Computed values

According to PBEsol, molybdenum diphosphide (MoP2) in C2/m (under uniaxial strain of +2.4% in the [001] direction) has a near-Fermi-level density of states (DOS, window half-width ≈ 0.2 eV) of 0.217 states/eV per atom, a strain energy of 8.049 meV/atom and a tension-positive uniaxial stress of 7.493 GPa.
At the BEEF-vdW level, In2Zr6N in P4/mmm (under uniaxial strain of +1% in the [110] direction, other dimensions fixed) shows a near-Fermi-level density of states (DOS, window half-width ≈ 0.2 eV) of 1.032 states/eV per atom.
At the BEEF-vdW level, Pb2V3TiGe2 in P3m1 (remark: doubtful) shows a near-Fermi-level density of states (DOS, window half-width ≈ 0.2 eV) of 0.744 states/eV per atom, a degree of spin polarisation around EF of -4.16 % and a maximum atom-resolved spin moment of 0.702 Bohr magnetons.
At the TM level, Sr4Sn3Si in Pmm2 (-1.5% uniaxial strain along [001]) shows a near-Fermi-level density of states (DOS, window half-width ≈ 0.2 eV) of 0.434 states/eV per atom.
At the LDA level, Al5Ti4Pt in P4/m (lattice parameters set to PtNi4Al5 values) shows a near-Fermi-level density of states (DOS, window half-width ≈ 0.2 eV) of 0.515 states/eV per atom.
According to OFR2, Zr2TiSe3Te2S in Cm (lattice parameters set to HfZr2Se3Te2S values) has a near-Fermi-level density of states (DOS, window half-width ≈ 0.2 eV) of 0.214 states/eV per atom.
According to HSE06, SnNi3Y2Ge4 in P-4m2 has a near-Fermi-level density of states (DOS, window half-width ≈ 0.2 eV) of 0.227 states/eV per atom.
According to HSE06, AuNi2Hf2 in P4/mbm (-3% equibiaxial strain in (100)) has a near-Fermi-level density of states (DOS, window half-width ≈ 0.2 eV) of 0.335 states/eV per atom, a strain energy of 31.04 meV/atom and an avg. in-plane stress (+ = tension) of -10.76 GPa.
According to PBEsol+SOC, ordered In0.5Ga0.5As in Cmmm has a near-Fermi-level density of states (DOS, window half-width ≈ 0.2 eV) of 0.476 states/eV per atom.
At the PBEsol level, Cr3W4 in R-3m shows a near-Fermi-level density of states (DOS, window half-width ≈ 0.2 eV) of 0.642 states/eV per atom, a GH of 133.8 GPa, a Hill Young's modulus EH of 348.7 GPa, an elastic constant C11 of 460.2 GPa, an elastic constant C12 of 205.3 GPa and an elastic constant C13 of 215.7 GPa.
At the PBEsol level, Ru7V in Fm-3m (remark: doubtful) shows a near-Fermi-level density of states (DOS, window half-width ≈ 0.2 eV) of 0.993 states/eV per atom.
According to rev-vdW-DF2, ordered VSi0.5Ge0.5 in Pmmm (lattice parameters set to Ti2SiGe values) has a near-Fermi-level density of states (DOS, window half-width ≈ 0.2 eV) of 0.956 states/eV per atom and a mean Fermi velocity ⟨vF⟩ of 3.688 10⁵ m/s.
At the PBEsol level, NiZrGe4 in P4/mmm shows a near-Fermi-level density of states (DOS, window half-width ≈ 0.2 eV) of 0.443 states/eV per atom.
At the rev-vdW-DF2 level, SnNS3 in R-3 (under uniaxial strain of -2.4% in the [11-20] direction) shows a near-Fermi-level density of states (DOS, window half-width ≈ 0.2 eV) of 0.245 states/eV per atom, a strain energy of 0.654 meV/atom and a tension-positive uniaxial stress of -0.450 GPa.
At the optB88-vdW level, PtRh3Ca2 in R-3m (under an applied pressure of 2.5 GPa) shows a near-Fermi-level density of states (DOS, window half-width ≈ 0.2 eV) of 0.796 states/eV per atom.
At the MS-PBEl level, AlNiTa6 in Pm-3 shows a near-Fermi-level density of states (DOS, window half-width ≈ 0.2 eV) of 1.331 states/eV per atom.
According to TM, Pd2Se3 in R-3m has a near-Fermi-level density of states (DOS, window half-width ≈ 0.2 eV) of 0.543 states/eV per atom.
According to r2SCAN, CuAg9 in C2/m has a near-Fermi-level density of states (DOS, window half-width ≈ 0.2 eV) of 0.242 states/eV per atom.
According to LDA, Ta2PtS2Se4 in P3m1 has a near-Fermi-level density of states (DOS, window half-width ≈ 0.2 eV) of 0.719 states/eV per atom.
According to LDA, B2 YMg has a near-Fermi-level density of states (DOS, window half-width ≈ 0.2 eV) of 1.211 states/eV per atom, a mean Fermi velocity ⟨vF⟩ of 2.801 10⁵ m/s, a GH of 21.64 GPa, a Hill Young's modulus EH of 56.15 GPa, an elastic constant C11 of 56.49 GPa and an elastic constant C12 of 41.09 GPa. In the lab, it shows a shear modulus of 26.8 GPa (Voigt average from measured stiffnesses), a C11 of 53.3 GPa and a C12 of 36.4 GPa.
At the r2SCAN level, ordered Sn0.4Si0.2Ge0.4 in R3m (-1.2% equibiaxial strain in (0001)) shows a near-Fermi-level density of states (DOS, window half-width ≈ 0.2 eV) of 0.097 states/eV per atom, a strain energy of 3.524 meV/atom and an avg. in-plane stress (+ = tension) of -1.611 GPa.
At the revTPSS level, AlFeSi2 in Cmcm shows a near-Fermi-level density of states (DOS, window half-width ≈ 0.2 eV) of 0.357 states/eV per atom.
According to WC, Ti4TaC5 in I4/m (at 10 GPa) has a near-Fermi-level density of states (DOS, window half-width ≈ 0.2 eV) of 0.221 states/eV per atom.
According to r2SCAN, Pb3Au4La in P4/mmm (remark: doubtful) has a near-Fermi-level density of states (DOS, window half-width ≈ 0.2 eV) of 0.360 states/eV per atom.
According to r2SCAN, L21 AlCo2Nb (under uniaxial strain of -0.5% in the [001] direction) has a near-Fermi-level density of states (DOS, window half-width ≈ 0.2 eV) of 0.212 states/eV per atom, a mean Fermi velocity ⟨vF⟩ of 4.626 10⁵ m/s, a degree of spin polarisation around EF of 99.98 % and a maximum atom-resolved spin moment of 1.188 Bohr magnetons. As measured, unstrained AlCo2Nb (Fm-3m) has an ordered moment of 0.67 μB (for Co).
According to optB86b-vdW, WMo5N3 in P3m1 has a near-Fermi-level density of states (DOS, window half-width ≈ 0.2 eV) of 0.560 states/eV per atom.
At the r2SCAN level, rhombohedral bismuth (+2% (10-10) biaxial strain, out-of-plane dimension fixed) shows a near-Fermi-level density of states (DOS, window half-width ≈ 0.2 eV) of 0.082 states/eV per atom, a strain energy of 5.579 meV/atom and an avg. in-plane stress (+ = tension) of 1.191 GPa.
At the r2SCAN level, Cr2GaC MAX phase in P63/mmc (+2% uniaxial strain along [0001]) shows a near-Fermi-level density of states (DOS, window half-width ≈ 0.2 eV) of 0.722 states/eV per atom, a strain energy of 3.771 meV/atom and a tension-positive uniaxial stress of 5.612 GPa.
According to rev-vdW-DF2, Sb4O3 in R-3m has a near-Fermi-level density of states (DOS, window half-width ≈ 0.2 eV) of 0.222 states/eV per atom.
At the TASK level, InCo2Ti2 in P4/mbm shows a near-Fermi-level density of states (DOS, window half-width ≈ 0.2 eV) of 0.716 states/eV per atom.
According to LDA, NiCo2Fe in P2/m has a near-Fermi-level density of states (DOS, window half-width ≈ 0.2 eV) of 1.043 states/eV per atom, a mean Fermi velocity ⟨vF⟩ of 2.630 10⁵ m/s, a degree of spin polarisation around EF of -28.32 % and a maximum atom-resolved spin moment of 2.361 Bohr magnetons.
According to LDA, NbMnAl in P63/mmc has a near-Fermi-level density of states (DOS, window half-width ≈ 0.2 eV) of 0.783 states/eV per atom, a degree of spin polarisation around EF of -32.04 %, a GH of 62.85 GPa, a Hill Young's modulus EH of 167.8 GPa, an elastic constant C11 of 268.1 GPa and an elastic constant C12 of 144.5 GPa.